First-principles data

BaGeF6 (Fm-3m) (on the lattice of BaSnF6) was studied in PBEsol, where its lowest optical phonon frequency at Γ (imaginary shown as negative) equals 70.64 cm^-1, its direction-averaged optical dielectric constant equals 1.817, its n_∞ (orientational average) equals 1.348 and its linear birefringence (e-ray index minus o-ray index) equals 0.000.
Within HSE06, Sc6Sn2N (Fm-3m, no. 225) (remark: without LO-TO splitting) is found to have a top zone-centre optical mode of 447 cm^-1.
Within Stillinger-Weber (force field), HgZn2Te3 (P3m1, no. 156) is found to have a G_VRH of 18.12 GPa, a Young's modulus E in the Hill approximation of 48.41 GPa, an elastic stiffness constant C11 of 79.51 GPa, an elastic stiffness constant C12 of 38.39 GPa, an elastic stiffness constant C13 of 33.68 GPa and an elastic stiffness constant C33 of 72.94 GPa.
AcZn2PN4 (I-42m, no. 121) (+2.25% biaxial strain in the (100) plane, other dimensions held) was studied in r2SCAN, where its calculated E_g (direct) equals 1.997 eV.
Fr2AgBiBr2Cl4 (I4/mmm, no. 139) was studied in r2SCAN (remark: doubtful: the cell and its end members may not have kept one structure), where its Fr2AgBiCl6–Fr2AgBiBr6 mixing energy (Fm-3m endmembers as reference) equals 4.748 meV per atom.
ScTiFe4 (F-43m, no. 216) was studied in r2SCAN (remark: doubtful), where its V/N equals 14.0 Å³/atom.
Within SevenNet-l3i5 (machine-learned potential), In3Ga2P2Sb3 (R3m, no. 160) (+1% uniaxial strain along [0001], other dimensions held) is found to have a strain energy per atom of 0.669 meV per atom and a uniaxial stress (tension positive) of 0.719 GPa.
Within LDA, ZnPbBr4 (P2/m, no. 10) is found to have a V/N of 26.9 Å³/atom.
Cd3Hg2S5 (R3m, no. 160) (-3% uniaxial strain along [0001]) was studied in r2SCAN, where its calculated energy gap equals 0.57 eV.
Within PET-OMAD-S (machine-learned potential), ZrRu2Ge (P4/mmm, no. 123) is found to have an elastic stiffness constant C44 of 94.62 GPa, a Voigt-Reuss-Hill Poisson ratio ν_VRH of 0.295, an isotropic aggregate V_P of 5.794 km s⁻¹, a polycrystalline transverse sound velocity of 3.126 km s⁻¹ and a Debye temperature derived from elastic moduli of 421.7 K.
CaPbScIn (F-43m) was studied in PBEsol, where its lowest optical phonon frequency at Γ (imaginary shown as negative) equals 97.18 cm^-1.
Within r2SCAN, MgZnGe2P4 (I-4, no. 82) (remark: without LO-TO splitting) is found to have a top zone-centre optical mode of 405 cm^-1.
Pb4CdS3Se2 (I4mm, no. 107) (+2.25% biaxial strain in the (110) plane) was studied in MACE-MPA-0 (machine-learned potential), where its strain energy per atom equals 8.441 meV per atom and its average of the two in-plane principal stresses (tension taken as positive) equals 1.998 GPa.
CsMg2Cd2As3 (P4mm, no. 99) was studied in PET-OMat-S (machine-learned potential) (remark: without LO-TO splitting), where its top zone-centre optical mode equals 280 cm^-1.
Within r²SCAN+rVV10, Mg2NiO3 (Immm) is found to have a ΔH_f of -2.43 eV per atom.
ScGaAl2N4 (P3m1, no. 156) (-1.5% uniaxial strain along [0001]) was studied in mBEEF, where its calculated energy gap equals 3.51 eV.
Ti2PtAl3 (P3m1, no. 156) was studied in PET-OMat-S (machine-learned potential), where its G_VRH equals 24.14 GPa, its Young's modulus E in the Hill approximation equals 67.53 GPa, its elastic stiffness constant C11 equals 133.5 GPa, its elastic stiffness constant C12 equals 100.3 GPa, its elastic stiffness constant C13 equals 82.50 GPa and its elastic stiffness constant C33 equals 213.4 GPa.
CaZn2AlSi (I-4m2, no. 119) was studied in LDA (remark: without LO-TO splitting), where its top zone-centre optical mode equals 279 cm^-1.
Sr2CaO3 (P-3m1, no. 164) was studied in SCAN, where its ΔH_f equals -3.10 eV per atom.
Within optB88-vdW, Ti2CuAg3 (P-6m2, no. 187) is found to have a mean density of states in a window of roughly ±0.2 eV centred on E_F of 0.825 states/eV per atom.
zinc-blende SiGe (F-43m, no. 216) was studied in HSE06, where its lattice parameter a equals 5.551 Å, its mass density equals 3.911 g/cm3, its mean nearest-neighbour distance equals 2.404 Å, its shortest bond length from Ge to its first coordination sphere equals 2.404 Å and its maximum first-shell bond length around germanium equals 2.404 Å.
Within LDA, ScNi5 (F-43m) (+1.6% biaxial strain in the (111) plane) is found to have a calculated energy gap of 0.00 eV.
MnPt5 (Cmmm) (-1% biaxial strain in the (010) plane) was studied in SCAN+rVV10, where its mean density of states in a window of roughly ±0.2 eV centred on E_F equals 0.751 states/eV per atom, its degree of spin polarisation around E_F equals 19.99 % and its largest local magnetic moment (spin contribution) equals 4.092 μB.
Within r²SCAN+D3(BJ), BCl (P42/nmc) (remark: without LO-TO splitting) is found to have a top zone-centre optical mode of 1374 cm^-1. In the lab, it shows a highest zone-centre phonon of 1302 cm⁻¹ (Raman and infrared spectroscopy).
Within PBEsol, AlPO4 (aluminum phosphate) (P21, no. 4) (+2.4% biaxial strain in the (001) plane, other dimensions held) (remark: without LO-TO splitting) is found to have a top zone-centre optical mode of 1242 cm^-1.
HfZrS4 (P2/m) (-1% uniaxial strain along [010]) was studied in rVV10 (remark: without LO-TO splitting), where its top zone-centre optical mode equals 328 cm^-1.
SrMgPdSi2 (I-4m2, no. 119) was studied in PBEsol (remark: without LO-TO splitting), where its top zone-centre optical mode equals 386 cm^-1.
Within LDA, MoPtAl2 (P4/mmm, no. 123) is found to have a B_0 of 205 GPa.
HfMn3P2 (I4mm) (on the lattice of HfTi3P2) was studied in PBEsol, where its lowest optical phonon frequency at Γ (imaginary shown as negative) equals 90.35 cm^-1.
Within r2SCAN, KNa2Cu3P2 (R-3m, no. 166) is found to have a ΔH_f of -0.44 eV per atom.
Within HSE06, In5P4Sb (I-4, no. 82) is found to have a calculated E_g (direct) of 1.082 eV and a reciprocal of the direction-averaged inverse hole effective mass of 0.162 m₀.
Within HSE06, TaAs2 (tantalum diarsenide) (P6422, no. 181) (remark: doubtful) is found to have a mean density of states in a window of roughly ±0.2 eV centred on E_F of 0.395 states/eV per atom.